NbMo3Se5Te3 (P3m1); rev-vdW-DF2; density of states N(E) averaged over approximately E_F ± 0.4 eV: 0.259 states/eV per atom; spin polarization near the Fermi level: -1.79 %; maximum atom-resolved spin moment: 0.073 μB
Pt2Ni6GeSi7 (Pm); GGA-PBE; density of states N(E) averaged over approximately E_F ± 0.4 eV: 0.307 states/eV per atom
Nb2TaCN2 (I4mm); optB88-vdW; density of states N(E) averaged over approximately E_F ± 0.4 eV: 0.404 states/eV per atom
Re7B3 (P63mc), point defect S_B, 16.7% S-doped; r²SCAN; density of states N(E) averaged over approximately E_F ± 0.4 eV: 0.537 states/eV per atom
Si13C3 (Pm), point defect Sb_Si (site 11 of 13), 7.69% Sb-doped; r²SCAN; density of states N(E) averaged over approximately E_F ± 0.4 eV: 0.164 states/eV per atom
TiNbC2 (R-3m); GGA-PBE; density of states N(E) averaged over approximately E_F ± 0.4 eV: 0.319 states/eV per atom
HfMoSe4 (P-3m1); r²SCAN+rVV10; density of states N(E) averaged over approximately E_F ± 0.4 eV: 0.138 states/eV per atom
CsAg4Se3 (P4/mmm), point defect Br_Se (4-fold site), 1 out of 12; DFT-LDA; density of states N(E) averaged over approximately E_F ± 0.4 eV: 0.309 states/eV per atom
Co2AlFe (P4/mmm); GGA-PBE; density of states N(E) averaged over approximately E_F ± 0.4 eV: 0.513 states/eV per atom; spin polarization near the Fermi level: -3.84 %; maximum atom-resolved spin moment: 2.733 μB; alloy formation enthalpy from the Pm-3m parent compounds CoFe and CoAl: 5.156 meV atom⁻¹; vs measured: CoFe0.5Al0.5 (Pm-3m): ordered moment = 2.68 μB (film, 10 nm, for Fe, 300 K, XMCD sum rules)
Ni2Al3In3 (P2/m); GGA-PBE; density of states N(E) averaged over approximately E_F ± 0.4 eV: 0.400 states/eV per atom
Mn2IrGe (F-43m), point defect Sn_Ge, 1 out of 8; r²SCAN; density of states N(E) averaged over approximately E_F ± 0.4 eV: 0.821 states/eV per atom; spin polarization near the Fermi level: -40.30 %; total magnetization of the cell: 56.19 μB; maximum atom-resolved spin moment: 3.430 μB
Ga5N2P2As (Cm), point defect O_N (site 1 of 2), 1 out of 6; r²SCAN; density of states N(E) averaged over approximately E_F ± 0.4 eV: 0.083 states/eV per atom
Hf2ZrTi2N5 (Imm2); r²SCAN; density of states N(E) averaged over approximately E_F ± 0.4 eV: 0.391 states/eV per atom
Ga3AsSb2 (P3m1), point defect Te_As, 1 out of 4; GGA-PBE; density of states N(E) averaged over approximately E_F ± 0.4 eV: 0.129 states/eV per atom
Zr2InN3 (Immm); rSCAN; density of states N(E) averaged over approximately E_F ± 0.4 eV: 0.317 states/eV per atom
Mo3CrN4 (P-6m2), O substituting for N (next to 6 Mo), 1 in 16; r²SCAN (remark: doubtful); density of states N(E) averaged over approximately E_F ± 0.4 eV: 0.547 states/eV per atom
Si2CGe (Pmn21), point defect B_C, 25% B-doped; GGA-PBEsol; density of states N(E) averaged over approximately E_F ± 0.4 eV: 0.095 states/eV per atom
nickel (Fm-3m), point defect Mn_Ni, 1 out of 27; r²SCAN; density of states N(E) averaged over approximately E_F ± 0.4 eV: 1.106 states/eV per atom; spin polarization near the Fermi level: -71.16 %; total magnetization of the cell: 21.64 μB; maximum atom-resolved spin moment: 3.433 μB
Li2AuCd (Fm-3m); GGA-PBEsol; density of states N(E) averaged over approximately E_F ± 0.4 eV: 0.289 states/eV per atom
Fe6PtPd (P4/mmm); r²SCAN; density of states N(E) averaged over approximately E_F ± 0.4 eV: 0.842 states/eV per atom; spin polarization near the Fermi level: -71.38 %; maximum atom-resolved spin moment: 3.018 μB
B19′ NiTi, -1.5% biaxial strain in the (010) plane; DFT-LDA; density of states N(E) averaged over approximately E_F ± 0.4 eV: 0.937 states/eV per atom
PtPdSi2 (Pmn21), (100) surface, 5.3 Å film; GGA-PBE; density of states N(E) averaged over approximately E_F ± 0.4 eV: 0.431 states/eV per atom
La2Mn3Ir3Ge4 (P2/m); r²SCAN; density of states N(E) averaged over approximately E_F ± 0.4 eV: 0.535 states/eV per atom; spin polarization near the Fermi level: -16.86 %; maximum atom-resolved spin moment: 3.213 μB
Hf3TaTi4Si8 (Pm), point defect Al_Si (site 8 of 8), 12.5% Al-doped; GGA-PBE; density of states N(E) averaged over approximately E_F ± 0.4 eV: 0.393 states/eV per atom